{"formula": "CsNa2TaSe3S", "sg": "Cm", "xc": "MACE-MPA-0 (machine-learned potential)", "bulk modulus [GPa]": 18}
{"formula": "B4P2AsSb", "sg": "Cm", "case": "(010) surface, 8.4 Å film", "xc": "LDA", "electron affinity [eV]": 4.93}
{"formula": "Ga₃AlO₄", "sg": "C2", "xc": "AK13", "average ε_∞": 4.012, "polarization-averaged long-wavelength refractive index": 2.003}
{"formula": "SrH2S2", "sg": "P-3m1", "case": "neutral H vacancy, 45-atom cell", "xc": "vdW-DF-C09", "cell spin magnetic moment [μ_B]": 1}
{"formula": "CuZr₂S₄", "sg": "I4₁/amd", "case": "Cd_Cu, sublattice concentration 1/4", "xc": "r²SCAN", "DOS within ~0.4 eV of E_F [states/eV per atom]": 0.400}
{"formula": "delafossite CuScO₂", "sg": "R-3m", "xc": "HSE06", "calculated widest DOS gap near the Fermi level E_F [eV]": 3.628, "calculated E_gap (HOMO-LUMO) [eV]": 3.628, "expt.": "optical gap = 3.88 eV (3-layer polytype, powder, UV-vis absorption spectra)"}
{"formula": "NbFe4Pt5", "sg": "P4/mmm", "case": "(110) surface, 7.7 Å film", "xc": "r²SCAN", "γ_surf [J/m^2]": 2.36}
{"formula": "ZrHf₆C₃N₄", "sg": "C2/m", "xc": "mBEEF", "DOS within ~0.4 eV of E_F [states/eV per atom]": 0.198}
{"formula": "Zn₄BeS₅(100)", "sg": "I-4m2", "case": "thickness t = 3.7 Å", "xc": "mBEEF", "valence band maximum below the vacuum level [eV]": 6.48}
{"formula": "VN(110)", "sg": "I4₁md", "case": "thickness t = 6.6 Å", "xc": "HISS", "calculated energy band gap [eV]": 1.29, "expt.": "bulk VN (NaCl type, Fm-3m): band gap = 0 eV (a metal, no gap)"}
{"formula": "NiCo₂Hf₃Si₃(11-20)", "sg": "P3m1", "case": "thickness t = 7.9 Å", "xc": "HSE06", "DOS within ~0.2 eV of E_F [states/eV per atom]": 0.329}
{"formula": "chalcopyrite ZnGeP₂", "xc": "HSE12s", "calculated energy band gap [eV]": 1.94, "expt.": "band gap = 2.2 eV (chalcopyrite, 0 K, direct)"}
{"formula": "Ga₃In₂PSb₄", "sg": "Cm", "case": "neutral V_Sb (next to 3 Ga and 1 In), 30-atom supercell, referenced to the pure elements", "xc": "vdW-DF-cx", "remark": "doubtful: it includes the strain energy of another functional's geometry", "formation energy [eV]": 1.85}
{"formula": "Al₆RhIr₅", "sg": "Cmmm", "case": "neutral Nᵢ, 36-atom supercell, referenced to the pure elements", "xc": "r²SCAN", "formation energy [eV]": 3.50}
{"formula": "Ag₂Au₅", "sg": "C2/c", "xc": "r²SCAN", "E_form [eV per atom]": -0.05}
{"formula": "AlHf₆As₂(10-10)", "sg": "P-62m", "case": "thickness t = 12.5 Å", "xc": "r²SCAN", "γ_surf [J/m^2]": 1.82}
{"formula": "BiBaLi", "sg": "P6₃/mmc", "case": "S_Bi, sublattice concentration 1/8", "xc": "WC", "ΔE_sub [eV]": -0.86}
{"formula": "Au₅Cr₃", "sg": "Cmmm", "case": "Cu_Cr (8-fold site), x_Cu = 16.7%", "xc": "r2SCAN+rVV10", "remark": "not the ground state", "DOS within ~0.4 eV of E_F [states/eV per atom]": 0.491, "spin polarisation in the vicinity of the Fermi level [%]": 34.96, "cell spin magnetic moment [μ_B]": 21.54, "maximum atom-resolved spin moment [μ_B]": 3.948}
{"formula": "MgCdSSe", "sg": "P3m1", "case": "(11-20) surface, 8.3 Å film", "xc": "PET-MAD-S 1.6+D3(BJ) (machine-learned potential)", "γ_surf [J/m^2]": 0.57}
{"formula": "CoIrSrO₆", "sg": "P312", "xc": "PET-OMat-S (machine-learned potential)", "volume [Å³/atom]": 13.5}
{"formula": "AlIn₃As₄", "sg": "Fmm2", "xc": "r²SCAN", "volume [Å³/atom]": 26.9}
{"formula": "GaAlAgLiS₄", "sg": "I-4", "xc": "HSE06", "elastic tensor component C44 [GPa]": 33.74, "ΔE_mix vs. I-4 LiAgAl₂S₄ and I-4 LiAgGa₂S₄ [meV/atom]": 2.067, "ν_H": 0.313, "aggregate compressional wave velocity V_P [km/s]": 5.072, "speed of sound (shear waves, polycrystal) [km/s]": 2.648, "Debye temperature (elastic) [K]": 320.9}
{"formula": "ScCoPtGa", "sg": "F-43m", "case": "(110) surface, 4.3 Å film", "xc": "r²SCAN", "DOS within ~0.2 eV of E_F [states/eV per atom]": 0.561, "spin polarisation in the vicinity of the Fermi level [%]": -34.07, "maximum atom-resolved spin moment [μ_B]": 1.256}
{"formula": "NbTi₂Ge₂", "sg": "P4/mbm", "xc": "SevenNet-0 (machine-learned potential)", "remark": "without LO-TO splitting", "highest optical phonon frequency at Γ [cm⁻¹]": 250}